The (110) surface of Ga2AsBi (space group I-42d) (10.6 Å film) was studied in HSE12s+SOC, where its ionization energy equals 4.58 eV.
Within DFT-PBEsol, a Mg atom occupying a Mo lattice site in β-ZnMoO4 (1/4 substitution) is found to have a calculated widest gap near the Fermi level of 2.082 eV and a calculated gap between filled and empty levels of 0.000 eV. As measured, undoped ZnMoO4 (P2/c) has a band gap of 3.17 eV (powder, diffuse reflectance).